{"compound": "LuIr3", "space_group": "Pm-3m", "method": "PBE", "net moment [μB/atom]": 0.0}
{"compound": "cubic F6K2NaNi", "space_group": "Fm-3m, no. 225", "method": "r²SCAN", "remark": "the magnetic order is undecided", "largest atomic moment [μB]": 0.83, "magnetisation [T]": 0.00, "lead of parallel spins over the best other order [meV per magnetic atom]": 0.0}
{"compound": "rhombohedral Cu6NiS7", "space_group": "R3, no. 146", "system": "pair: Cu Ni", "method": "PET-OMATPES, in a cluster expansion on structures that the potential relaxed and DFT didn't", "share of antisites at 1000 K by a learned potential's cluster expansion [%]": 85.6, "ordering energy by a learned potential's cluster expansion [meV per atom]": 3}
{"compound": "tetragonal Ag2BaS2", "space_group": "I4/mmm, no. 139", "method": "HSE06", "net moment [μB/atom]": 0.0}
{"compound": "monoclinic GaS2Tl", "space_group": "C2/c, no. 15", "method": "a fit to the RPA's screening (on r²SCAN's bands)", "inverse range of the screening [Å⁻¹]": 1.21}
{"compound": "rhombohedral CaGdN5Ti3", "space_group": "R3m, no. 160", "method": "r²SCAN", "volume [Å³/atom]": 11}
{"compound": "Hf3Ta3Ga2B", "space_group": "P-62m", "system": "no spin", "method": "r²SCAN", "bulk modulus [GPa]": 168}
{"compound": "tetragonal MnNaO2", "space_group": "I4_1/amd, no. 141", "method": "r²SCANh", "largest atomic moment [μB]": 3.28, "magnetisation [T]": 0.00, "lead of parallel spins over the best other order [meV per magnetic atom]": -44, "observed": "MnNaO2 (C2/m): ordered moment 2.92 μB (for Mn)"}
{"compound": "monoclinic AcBiNa2O4", "space_group": "C2, no. 5", "method": "r²SCAN", "net moment [μB/atom]": 0.0}
{"compound": "tetragonal AlNaS4Si", "space_group": "I-4, no. 82", "method": "PBEsol, harmonic", "lowest optical phonon at Γ (negative if imaginary) by PBEsol [cm⁻¹]": -30, "highest phonon at Γ without the LO shift by PBEsol [cm⁻¹]": 558, "lowest phonon among the waves that double the cell (negative if imaginary) by PBEsol [cm⁻¹]": -40, "most imaginary phonon (negative, or 0 if there is none) by PBEsol [cm⁻¹]": -40, "top of the phonon spectrum by PBEsol [cm⁻¹]": 574}
{"compound": "orthorhombic CuKS3Th", "space_group": "Cmcm, no. 63", "method": "HSEsol", "energy of formation [eV/atom]": -1.7}
{"compound": "trigonal BaO6Ta2", "space_group": "P-31m, no. 162", "method": "r²SCAN", "density [g/cm³]": 7.02, "energy above competing phases [meV/atom]": 17, "cohesive energy [eV/atom]": 7.15, "observed": "BaO6Ta2 (hexagonal, P6/mmm): density 7.65 g/cm³ (experimental density)"}
{"compound": "AgBO2", "space_group": "P21/c", "method": "r²SCAN+rVV10", "energy of formation [eV/atom]": -1.6}
{"compound": "tetragonal BaCaFe2O5", "space_group": "P4/m, no. 83", "method": "r²SCAN", "largest atomic moment [μB]": 3.54, "magnetisation [T]": 0.00, "lead of parallel spins over the best other order [meV per magnetic atom]": -277}
{"compound": "K2TiF5", "space_group": "Pmmm", "method": "r²SCAN+U", "largest atomic moment [μB]": 0.71, "magnetisation [T]": 0.00, "lead of parallel spins over the best other order [meV per magnetic atom]": -12}
{"compound": "Mg2VO3", "space_group": "P-3m1", "method": "r²SCAN", "volume [Å³/atom]": 10}